When MnZnSn (P4/nmm) is calculated with LDA (remark: not the ground state; doubtful: it includes the strain energy of another functional's geometry), the heat of formation is 0.19 eV per atom.
We ran LDA on SnSc2Te4 (R-3m, no. 166) (remark: doubtful: it includes the strain energy of another functional's geometry) and found that its heat of formation is -0.88 eV per atom.
We ran WC on GaB3N4 (P-43m, no. 215) and found that its electron effective mass is 0.50 m_0.
When NaGe2H3O5 (P1, no. 1) is calculated with HSE06, the calculated VBM–CBM gap is 3.37 eV.
When RbNaCdO2 (C2/m) is calculated with MACE-MPA-0 (machine-learned potential), the min. optical phonon freq. at Γ (imag. as negative) is 36.18 cm^-1.
We ran r2SCAN on Sc2PdAl6 (P-3m1, no. 164) (lattice fixed to that of Y2PdAl6) and found that its average nearest-neighbor distance is 2.657 Å and its average Sc-site bond length (18 nearest neighbors) is 3.333 Å.
We ran r2SCAN on D022 VPd3 (I4/mmm) (+3% shear strain between [100] and [001]) (remark: without LO-TO splitting) and found that its maximum zone-center phonon frequency (no LO-TO splitting) is 216 cm^-1.
We ran r2SCAN on CuCd2InSe4 (Cm, no. 8) (+1% (010) biaxial strain) and found that its min. optical phonon freq. at Γ (imag. as negative) is 37.58 cm^-1.
We ran DSH on AlAg2InO4 (P-3m1, no. 164) and found that its calculated minimum direct energy gap is 3.718 eV.
When ZrSi2O6 (P-31m, no. 162) is calculated with PET-OMAD-S (machine-learned potential), the second-order elastic constant C44 is 148.9 GPa, the ν_VRH is 0.264, the longitudinal wave speed cL in a polycrystal is 9.530 km/s, the S-wave velocity of the polycrystalline material is 5.396 km/s and the Debye temperature from elastic constants is 845.6 K.
When Sc2CuIn (P4/mmm, no. 123) (under an applied pressure of 1 GPa) is calculated with r2SCAN, the density of states within about 0.2 eV of the Fermi energy is 0.656 states/eV per atom and the average vF is 3.746 10⁵ m/s.
When ZrPtCu2 (Cmcm, no. 63) is calculated with PBEsol (remark: without LO-TO splitting), the maximum zone-center phonon frequency (no LO-TO splitting) is 228 cm^-1.
When HfPtGa (P-6m2, no. 187) is calculated with HSE06, the heat of formation is -0.97 eV per atom.
We ran LDA on InAlN2 (R-3m) (-0.8% biaxial strain in the (11-20) plane) and found that its volume is 10.2 Å^3/atom.
When Cs5F4I (C2/m, no. 12) is calculated with AM05, the electron effective mass is 0.42 m_0.
Experiment gives ZrAu2 (I4/mmm) a = 3.53 Å (MoSi2 type). We ran PBEsol on ZrAu2 (I4/mmm) and found that its ρ_calc is 14.72 g cm⁻³, its average nearest-neighbor distance is 2.883 Å, its lattice parameter a is 3.541 Å, its cell parameter along the c axis is 8.733 Å and its average Zr-site bond length (10 nearest neighbors) is 2.903 Å.
We ran revTPSS on Ca2YMg3 (P4/mmm, no. 123) and found that its density of states within about 0.2 eV of the Fermi energy is 1.043 states/eV per atom.
We ran LDA+U on VGaF6 (R-3, no. 148) (+2.25% biaxial strain parallel to (0001), zero out-of-plane strain) and found that its magnetic moment is 0.25 μB/atom.
When La2PTe (P4/mmm) (on the lattice of La2AsTe) is calculated with HISS+SOC, the calculated VBM–CBM gap is 0.00 eV.
When ScZnAlO4 (R3m) (-2.4% uniaxial strain along [0001]) is calculated with r2SCAN, the volume is 10.7 Å^3/atom.
We ran B3PW91 on In2Si2S3O3 (P1, no. 1) (+2% uniaxial strain parallel to [001]) and found that its calculated minimum direct energy gap is 3.275 eV.
When Sr5MgS6 (C2/m, no. 12) (+2.4% uniaxial strain parallel to [010]) is calculated with PET-OMat-S (machine-learned potential), the E(ε) − E(0) is 3.324 meV atom⁻¹ and the uniaxial tensile stress (negative in compression) is 1.685 GPa.
We ran PBEsol on LiY2AuO2Te2 (P-4m2, no. 115) (+2.4% uniaxial strain parallel to [100]) (remark: without LO-TO splitting) and found that its maximum zone-center phonon frequency (no LO-TO splitting) is 466 cm^-1.
We ran PBEsol on FeIr2Al3 (P4/mmm) and found that its volume is 12.7 Å^3/atom.
When HgCd4Se4Te (Imm2, no. 44) is calculated with HSE06, the calculated VBM–CBM gap is 0.96 eV.
When HfV2 (Fd-3m) is measured, the density is 9.3 g/cm³ (Laves C15) and a = 7.398 Å (diffraction). We ran r2SCAN on C15 HfV2 (Fd-3m) and found that its ρ_calc is 9.612 g cm⁻³, its average nearest-neighbor distance is 2.726 Å, its lattice parameter a is 7.290 Å and its average Hf-site bond length (16 nearest neighbors) is 3.056 Å.
We ran r2SCAN on BaZnO2 (P3121) (-1.2% uniaxial strain along [0001]) and found that its E(ε) − E(0) is 0.697 meV atom⁻¹ and its uniaxial tensile stress (negative in compression) is -1.111 GPa.
When Ru4CoAl5 (P4/mmm, no. 123) is calculated with r2SCAN, the density of states within about 0.2 eV of the Fermi energy is 0.657 states/eV per atom.
We ran HSE06 on MoCu (Pmmn) (remark: doubtful: it includes the strain energy of another functional's geometry) and found that its heat of formation is 0.32 eV per atom.
When MoPd6Al (P4/mmm, no. 123) is calculated with rev-vdW-DF2, the density of states within about 0.2 eV of the Fermi energy is 0.687 states/eV per atom, the spin polarisation near the Fermi level is 22.57 % and the highest spin magnetic moment among all atomic sites is 0.558 Bohr magnetons.
When MgZn3O4 (Pmm2, no. 25) is calculated with HSE06 (remark: doubtful: it includes the strain energy of another functional's geometry), the heat of formation is -1.82 eV per atom.
We ran HSE06 on D03 Cu3Al (+2% (111) biaxial strain) and found that its volume is 12.9 Å^3/atom.